formula & symmetry & case & functional & remark & result & experimental value \\
\hline
Ag2 Na1 P1 S4 & I$\bar{4}$2m, No. 121 & - & DFT-HSE06 & - & mean electron effective mass 0.27 electron masses & - \\
La-Pd-In compound LaPdIn & P$\bar{6}$2m, No. 189 & - & optPBE-vdW & doubtful: it includes the strain energy of another functional's geometry & formation energy -0.82 eV per atom & - \\
cubic hafnium pyrovanadate & Pa$\bar{3}$, No. 205 & H substituting for O (next to 2 V), 1-in-28 replacement & DFT-HSE06 & - & calculated widest gap near the Fermi level 2.478 eV; calculated gap between filled and empty levels 1.583 eV; net spin moment of the cell 1 μB; largest spin moment on one atom 0.418 μB & - \\
sodium lithium antimonide (NaLi$_2$Sb) & Fm$\bar{3}$m, No. 225 & (110) face, film thickness 21.5 Å & HISS+SOC & - & calculated band gap 1.43 eV & - \\
FePt2Au & P4/mmm & (110) surface, 5.9 Å film & EAM (force field) & - & surface energy 1.97 J/m² & - \\
(001) A15 iron surface & Pm$\bar{3}$n, No. 223 & film thickness 5.0 Å & DFT-HSE06 & - & work function 3.74 eV & Fe (Im-3m): work function 4.67 eV ((001) face) \\
Ti-Bi compound TiBi$_2$ & Fddd, No. 70 & (100) face, film thickness 7.2 Å & DFT-r2SCAN & - & density of states within about 0.2 eV of the Fermi level 0.702 states/eV per atom & - \\
S1 Te1 W1 & Imm2, No. 44 & sheet, layer number N = 1 & r2SCAN+D3(BJ) & - & ionization potential 5.11 eV & - \\
TaAl7 & Fm-3m & - & DFT-PBEsol & - & density of states within about 0.4 eV of the Fermi level 0.613 states/eV per atom & - \\
ZrSSe & Cmc21 & - & HISS & - & calculated band gap 1.73 eV & ZrSSe (P-3m1): band gap 1.46 eV (single crystal, n-type, approximate) \\
CdI2-type zirconium ditelluride & - & Sb substituting for Zr, 1-in-9 replacement & optB88-vdW & - & density of states within about 0.4 eV of the Fermi level 0.299 states/eV per atom & - \\
NbCu2 & I4/mmm & (101) surface, 10.5 Å film & DFT-HSE06 & - & calculated band gap 0.00 eV & - \\
strontium calcium oxide (Sr$_4$CaO$_5$) & I4/m, No. 87 & (001) face, film thickness 7.6 Å & SCAN+rVV10 & - & electron affinity 1.03 eV & - \\
(010) Cs1 S1 Se2 V1 surface & P$\bar{1}$, No. 2 & film thickness 13.1 Å & PBEsol+DMFT & - & largest lasting moment of a d shell in the paramagnet 1.331 μB; largest instantaneous moment of a d shell 2.118 μB & - \\
Ti-W-Al compound Ti$_3$W$_3$Al$_2$ & R32, No. 155 & (10$\bar{1}$0) face, film thickness 10.2 Å & r2SCAN+SOC & - & density of states within about 0.2 eV of the Fermi level 0.921 states/eV per atom & - \\
La2NbO5 & I4/m & neutral La-on-Nb antisite, 32-atom cell, from the pure elements & r2SCAN+D3(BJ) & - & formation energy 0.51 eV & - \\